First-principles data

| Compound | Space group | System | measured | Theory | Remark | Result |
|---|---|---|---|---|---|---|
| AuAgMg2 | Fm-3m | - | - | optB88-vdW | - | volume 18.3 Å³/atom |
| rocksalt gallium arsenide | - | - | GaAs (F-43m): highest zone-centre phonon 269 cm⁻¹ (far-infrared ellipsometry) | PBEsol+D3 | without LO-TO splitting | top optical phonon 140 cm-1 |
| Ta3Co8Al | C2/m | external pressure of 4.5 GPa | - | DFT (PBE) | - | longest distance from Ta to its first shell of neighbours 2.799 Å; change in volume -1.848 % |
| TiGeO4 | F-43m | with the lattice vectors of SiGeO4 | - | PBEsol+U | doubtful | hole mass (harmonic mean over directions) 2.138 m_e |
| ordered Ga0.625Al0.375N | Cm | 50% unlike-species pairs, Cm ordering | - | DFT (PBE) | - | calculated band gap 2.50 eV |
| NaZnHCl2 | Pmmm | external pressure of 5 GPa | - | DFT (PBE) | - | longest distance from Zn to its first shell of neighbours 1.674 Å; change in volume -9.702 % |
| LiAlNb2O6 | Pmm2 | - | - | MACE-MPA-0 (machine-learned potential) | - | energy of formation -2.51 eV/atom |
| ordered Sn0.25Ge0.75Se | Pm | - | - | rev-vdW-DF2 | - | hole mass (harmonic mean over directions) 0.355 m_e |
| ScBiSe2Te | - | atomically thin sheet | - | PW91 | doubtful | electron affinity 4.19 eV |
| BaSrSnTiO6 | Pmmm | under uniaxial strain of +1.5% in the [001] direction | - | DFT (PBEsol) | - | energy relative to the unstrained cell 2.213 meV/atom; uniaxial stress, positive in tension 3.820 GPa |
| ordered CdS0.5Se0.5 | R-3m | - | - | DFT (PBEsol) | - | density 6.623 g/cm³; mean distance to the nearest neighbour 2.744 Å; lattice constant a 3.902 Å; lattice constant c 19.16 Å; shortest distance from Cd to another atom 2.726 Å |
| CoZnCrO4 | Imma | - | - | PBE+U | - | net moment 0.00 μB/atom |
| InAl2N3 | P3m1 | - | - | MACE-MPA-0+D3(BJ) (machine-learned potential) | - | volume 12.0 Å³/atom |
| SnGeSi2O8 | Pmmm | - | - | RPBE | - | calculated smallest direct gap 1.197 eV |
| IrAg | P-6m2 | - | - | revPBE | - | energy of formation 0.38 eV/atom |
| PbHgS2 | I4/mcm | - | - | HSE06 hybrid DFT | - | calculated smallest direct gap 0.633 eV |
| Ta2CN | P4/nmm | +2% biaxial strain in the (100) plane | - | DFT (PBE) | - | lattice constant c 9.122 Å; density 14.23 g/cm³; mean distance to the nearest neighbour 2.216 Å; shortest distance from C to its first shell of neighbours 2.203 Å; longest distance from C to its first shell of neighbours 2.233 Å; strain normal to the (100) plane -1.419 % |
| W2TiReS8 | P3m1 | +2% uniaxial strain along [11-20] | - | DFT (PBEsol) | - | net moment 0.03 μB/atom |
| InBAl2As4 | Pm | - | - | PBE0 | - | calculated band gap 1.93 eV |
| ordered In0.5Ga0.5Se | P63mc | - | - | PET-OMAD-S+D3(BJ) (machine-learned potential) | - | elastic constant C44 8.54 GPa; Poisson's ratio (Hill average) 0.300 |
| HfZrGe2O8 | I-4 | -1% biaxial strain in the (001) plane | - | DFT (PBE) | - | strain normal to the (001) plane 0.908 % |
| Co2Ni2Al3 | R-3m | +2.4% biaxial strain in the (0001) plane | - | r2SCAN meta-GGA | - | net moment 0.49 μB/atom |
| KScZr2O6 | Pmm2 | external pressure of 6 GPa | - | DFT (PBEsol) | - | mean electron mass 0.72 m_e |
| Pb7S4Se3 | R3m | - | - | r2SCAN meta-GGA | - | calculated band gap 0.72 eV |